When CuRbF4 (#140) is calculated with r2SCAN, the volume per atom is 14 A^3/atom.
When Pt2HfY (#59) is calculated with r2SCAN, the volume per atom is 20 A^3/atom.
We ran r²SCAN+rVV10 on AlP3O9 (#165) and found that its volume per atom is 12 A^3/atom. Experimentally, it has a volume of 12.20 Å³/atom (293 K, diffraction).
When Y4O4S3 (Amm2) is calculated with r2SCAN, the volume per atom is 17 A^3/atom.
We ran PBE on Ba2ZnAs2 (Ibam) and found that its volume per atom is 31 A^3/atom. Experimentally, Ba2ZnAs2 (Ibam) has a volume of 30.14 Å³/atom (200 K, diffraction).
We ran PBE on ZrYN2Cl (#156) and found that its volume per atom is 18 A^3/atom.
We ran r2SCAN on AlWMn2 (#225) and found that its volume per atom is 14 A^3/atom.
We ran r2SCAN on Rh3LuH (#221) and found that its volume per atom is 13 A^3/atom.
We ran r2SCAN on TlCa2Rb (#225) and found that its volume per atom is 34 A^3/atom.
When MnNiAc2O6 (#225) is calculated with PBE+U, the volume per atom is 12 A^3/atom.
We ran r²SCAN+rVV10 on K2AgBSe4 (P-1) and found that its volume per atom is 26 A^3/atom.
When PaYBa2O6 (#225) is calculated with HSE06, the volume per atom is 17 A^3/atom.
We ran r2SCAN on EuRh4As3 (P4/mmm) and found that its volume per atom is 18 A^3/atom.
When SnBe2Ba2O6 (#166) is calculated with HSE06, the volume per atom is 13 A^3/atom.
When MnN2H4 (#15) is calculated with r²SCAN+rVV10, the volume per atom is 9 A^3/atom. When MnN2H4 (I41/acd) is measured, the volume is 9.42 Å³/atom (diffraction).
We ran r²SCAN+rVV10 on KBF2O2H2 (#9) and found that its volume per atom is 11 A^3/atom.